First-principles data

With DFT (PBE), we obtain for the (001) face of Fe1 S4 Ti2 in C2/m, #12 (15.0 Å thick) (remark: doubtful) an average DOS within approximately ±0.2 eV of the Fermi level of 0.562 states/eV per atom.
Calculations on the (110) face of bcc Ta (11.7 Å thick) with PW91 yield an average DOS within approximately ±0.2 eV of the Fermi level of 1.373 states/eV per atom.
With DFT (r2SCAN), we obtain for the (11-20) face of Mg1 Zr1 in R-3m, #166 (7.6 Å thick) an average DOS within approximately ±0.2 eV of the Fermi level of 1.018 states/eV per atom.
With DFT (PBE), we obtain for the (11-20) face of Ag1 Al1 in P-6m2, #187 (5.9 Å thick) (remark: doubtful) an average DOS within approximately ±0.2 eV of the Fermi level of 0.316 states/eV per atom.
With DFT (PBEsol), we obtain for the (110) face of Au4 V1 in I4/m, #87 (4.6 Å thick) an average DOS within approximately ±0.2 eV of the Fermi level of 0.933 states/eV per atom, a spin polarisation in the vicinity of the Fermi level of 65.40 % and a largest single-site spin moment (m_max) of 2.359 Bohr magnetons.
With DFT (r2SCAN), we obtain for the (010) face of Co2 Fe1 Pt1 in C2/m, #12 (7.7 Å thick) an average DOS within approximately ±0.2 eV of the Fermi level of 0.872 states/eV per atom, a spin polarisation in the vicinity of the Fermi level of -73.33 % and a largest single-site spin moment (m_max) of 3.148 Bohr magnetons.
With DFT (PBE), we obtain for a slab cut parallel to the (010) plane of Ca1 Sb2 (thickness ≈ 9 Å, Cd substituted for the outermost Ca) (remark: doubtful) an average DOS within approximately ±0.2 eV of the Fermi level of 0.458 states/eV per atom.
With DFT (LDA), we obtain for the (100) face of Al2 Cd1 in Immm, #71 (13.0 Å thick) (remark: doubtful) an average DOS within approximately ±0.2 eV of the Fermi level of 0.376 states/eV per atom.
Calculations on the (100) surface of Pt2SnSi in Pmn21 (7.2 Å film) with DFT (LDA) (remark: doubtful) yield an average DOS within approximately ±0.2 eV of the Fermi level of 0.368 states/eV per atom.
With DFT (PBEsol), we obtain for the (100) surface of FeCoNi in I4mm (6.1 Å film) an average DOS within approximately ±0.2 eV of the Fermi level of 1.026 states/eV per atom, a spin polarisation in the vicinity of the Fermi level of -66.93 % and a largest single-site spin moment (m_max) of 2.841 Bohr magnetons.
Calculations on Ga1 In2 S3 Se1 in P3m1, #156 with DFT (LDA) yield an average DOS within approximately ±0.2 eV of the Fermi level of 0.421 states/eV per atom.
Calculations on PtNiAl2 in P4/mmm with DFT (PBEsol) yield an average DOS within approximately ±0.2 eV of the Fermi level of 0.381 states/eV per atom and an average Fermi velocity of 7.584 10⁵ m/s.
With DFT (PBE), we obtain for the (10-10) surface of NiAl in R-3m (7.1 Å film) an average DOS within approximately ±0.2 eV of the Fermi level of 0.550 states/eV per atom.
Calculations on the (001) surface of CoWP in Pnma (10.0 Å film) with DFT (r2SCAN) yield an average DOS within approximately ±0.2 eV of the Fermi level of 0.580 states/eV per atom.
Calculations on a slab cut parallel to the (0001) plane of Fe3 Sn1 (thickness ≈ 8 Å, Ga substituted for the outermost Sn) with DFT (r2SCAN) yield an average DOS within approximately ±0.2 eV of the Fermi level of 0.773 states/eV per atom, a spin polarisation in the vicinity of the Fermi level of -52.58 % and a largest single-site spin moment (m_max) of 2.880 Bohr magnetons.
Calculations on the (111) face of Pd (4.5 Å thick) with LDA (VWN) yield an average DOS within approximately ±0.2 eV of the Fermi level of 2.344 states/eV per atom.
Calculations on Ag in Fm-3m with WC yield an average DOS within approximately ±0.2 eV of the Fermi level of 0.275 states/eV per atom and an average Fermi velocity of 13.87 10⁵ m/s.
With rev-vdW-DF2, we obtain for Ta2Nb2BC in P-3m1 an average DOS within approximately ±0.2 eV of the Fermi level of 0.621 states/eV per atom.
Calculations on GaCCl in P-3m1 with rev-vdW-DF2 yield an average DOS within approximately ±0.2 eV of the Fermi level of 0.121 states/eV per atom.
With DFT (r2SCAN), we obtain for the (010) face of Ag2 Al2 Cu1 in Immm, #71 (7.8 Å thick) an average DOS within approximately ±0.2 eV of the Fermi level of 0.369 states/eV per atom.
With DFT (PBE), we obtain for Ba1 Mn2 P2 in I4/mmm, #139 an average DOS within approximately ±0.2 eV of the Fermi level of 0.576 states/eV per atom, a spin polarisation in the vicinity of the Fermi level of -33.33 % and a largest single-site spin moment (m_max) of 1.695 Bohr magnetons. Measurements on Ba1 Mn2 P2 (ThCr2Si2-type tetragonal, I4/mmm) find an ordered moment of 4.2 μB (powder, for Mn, neutron diffraction).
With DFT (PBEsol), we obtain for a slab cut parallel to the (110) plane of Au1 Ni2 Sn1 (slab thickness of about 9 Å) an average DOS within approximately ±0.2 eV of the Fermi level of 0.633 states/eV per atom.
With r²SCAN+D3(BJ), we obtain for a slab cut parallel to the (0001) plane of K (thickness ≈ 8 Å, Na substituted for the outermost K) an average DOS within approximately ±0.2 eV of the Fermi level of 0.751 states/eV per atom.
With r²SCAN+rVV10, we obtain for the (11-20) face of N2 W1 Zr1 in P-6m2, #187 (3.6 Å thick) an average DOS within approximately ±0.2 eV of the Fermi level of 0.456 states/eV per atom.
Calculations on the (100) face of Ge1 Pd2 Si1 in P21, #4 (9.9 Å thick) with DFT (PBEsol) yield an average DOS within approximately ±0.2 eV of the Fermi level of 0.346 states/eV per atom.
Calculations on the (100) face of Ca1 Sn1 in Cmcm, #63 (4.8 Å thick) with DFT (PBE) yield an average DOS within approximately ±0.2 eV of the Fermi level of 1.401 states/eV per atom.
With DFT (LDA), we obtain for a 2D sheet of Bi3 Se4 in R-3m, #166 (2-layer stack) an average DOS within approximately ±0.2 eV of the Fermi level of 0.362 states/eV per atom.
Calculations on C1 Ga2 O1 in P3m1, #156 with DFT (r2SCAN) yield an average DOS within approximately ±0.2 eV of the Fermi level of 0.112 states/eV per atom.
With DFT (PBEsol), we obtain for the (11-20) face of N2 Nb1 Ta1 in P-6m2, #187 (6.0 Å thick) an average DOS within approximately ±0.2 eV of the Fermi level of 0.593 states/eV per atom.
With DFT (LDA), we obtain for the (11-20) face of PdCoO2 delafossite (8.4 Å thick) an average DOS within approximately ±0.2 eV of the Fermi level of 0.556 states/eV per atom.
With DFT (PBEsol), we obtain for the (110) face of Li in Im-3m, #229 (7.3 Å thick) an average DOS within approximately ±0.2 eV of the Fermi level of 0.523 states/eV per atom.
With DFT (PBE), we obtain for a 2D sheet of Fe1 Se1 in P4/nmm, #129 (2-layer stack) (remark: doubtful) an average DOS within approximately ±0.2 eV of the Fermi level of 0.736 states/eV per atom.